Simulation summary

InGa2Al2N5 (space group Imm2); DFT-PBEsol (remark: without LO-TO splitting); maximum zone-center phonon frequency (no LO-TO splitting): 744 1/cm
AlIn$_2$BNP$_3$ (space group Cm, #8); DFT-PBEsol; ΔH$_f$: -0.15 eV atom⁻¹
Ti$_4$PdAg (space group Cmmm, #65); DFT-PBEsol; V/N: 16.1 Å³ per atom
Ti$_2$SnS$_3$Se$_3$ (space group P3m1, #156); rVV10; density of states N(E) averaged over approximately E$_F$ ± 0.2 eV: 0.205 states/eV per atom; G$_{Hill}$: 21.84 GPa; Young's modulus E in the Hill approximation: 54.96 GPa; C$_{11}$: 114.5 GPa; C$_{12}$: 29.71 GPa; C$_{13}$: 15.70 GPa
Cs$_2$TiBr$_5$I (space group I4mm, #107), biaxially strained by +1% in the (110) plane, cell otherwise fixed; DFT-PBEsol; energy relative to the unstrained structure: 0.507 meV/atom; average in-plane normal stress (+ tensile, − compressive): 0.226 GPa
InGaPSb (space group R3m, #160); PET-OMat-S (machine-learned potential) (remark: without LO-TO splitting); maximum zone-center phonon frequency (no LO-TO splitting): 304 1/cm
L12 Fe$_3$Ga, +4.5% shear, axes [001] and [110]; hybrid DFT (HSE06); calculated bandgap energy: 0.00 eV
SbGa$_3$N$_3$As (space group Cm, #8); DFT (r2SCAN); lowest ω$_{opt}$(Γ) (< 0 if imaginary): 75.19 1/cm
Ti$_3$WO$_8$ (space group Immm, #71); hybrid DFT (HSE06); calculated bandgap energy: 0.00 eV
HgZn$_2$S$_2$Te (space group Imm2, #44); BEEF-vdW; calculated bandgap energy: 0.00 eV
WCo$_2$ (space group Fd-3m, #227); r2SCAN+rVV10; density of states N(E) averaged over approximately E$_F$ ± 0.2 eV: 1.020 states/eV per atom; near-E$_F$ spin polarization: -17.01 %; largest on-site spin moment: 1.849 Bohr magnetons
CdAlAsS (space group R3m, #160); DFT (r2SCAN); C$_{13}$: 41.49 GPa; C$_{33}$: 132.3 GPa; C$_{44}$: 24.85 GPa; VRH Poisson's ratio: 0.309; longitudinal acoustic velocity (polycrystalline average): 5.021 km s⁻¹; transverse elastic wave velocity in the polycrystal: 2.641 km s⁻¹
RuCo$_2$Ag (space group P3m1, #156); OFR2; density of states N(E) averaged over approximately E$_F$ ± 0.2 eV: 0.879 states/eV per atom; mean Fermi velocity ⟨v$_F$⟩: 3.241 10⁵ m/s; near-E$_F$ spin polarization: -11.22 %; largest on-site spin moment: 1.761 Bohr magnetons
RbBrCl$_2$ (space group P6$_3$/mmc, #194); PBEsol+D4; average ε$_∞$: 2.549; n$_∞$ (orientational average): 1.597; signed birefringence (n$_ε$ − n$_ω$): 0.511
RhNbO4 (space group I41md); DFT (r2SCAN); ΔH$_f$: -2.07 eV atom⁻¹
Mg$_2$SnSiO$_6$ (space group C2/m, #12); PET-OMAD-S (machine-learned potential); V/N: 9.5 Å³ per atom
Pb$_3$GeO$_8$ (space group R-3, #148); HISS+SOC; electron effective mass: 0.15 m₀
BaHgPH (space group P4/nmm, #129); hybrid DFT (HSE06) (remark: without LO-TO splitting); maximum zone-center phonon frequency (no LO-TO splitting): 806 1/cm
Ba$_4$Sr$_2$Te$_3$S$_3$ (space group Cm, #8); TM (remark: doubtful: it includes the strain energy of another functional's geometry); ΔE$_{mix}$ vs. P-3m1 Ba$_2$SrS$_3$ and P-3m1 Ba$_2$SrTe$_3$: 57.97 meV/atom
In2S3 (space group R-3c); hybrid DFT (HSE06) (remark: without LO-TO splitting); maximum zone-center phonon frequency (no LO-TO splitting): 342 1/cm; vs measured: In2S3 (tetragonal defect spinel, I41/amd): highest zone-centre phonon 367 cm⁻¹ (Raman scattering)
Sc$_2$TeSeH$_2$ (space group P-6m2, #187); hybrid DFT (HSE06); calculated direct gap E$_g$,dir: 1.365 eV
Li$_2$PbGeSe$_4$ (space group I-42m, #121); mBJ; hole effective mass (harmonic mean over directions): 0.672 m₀
MgY$_2$ (space group P4/mmm, #123); revTPSS; calculated bandgap energy: 0.00 eV
V$_4$C$_3$ (space group Cmmm, #65); DFT-PBEsol; lowest ω$_{opt}$(Γ) (< 0 if imaginary): 231.3 1/cm; e-ph coupling constant: 0.438; 300 K electron mean free path: 4.624 nm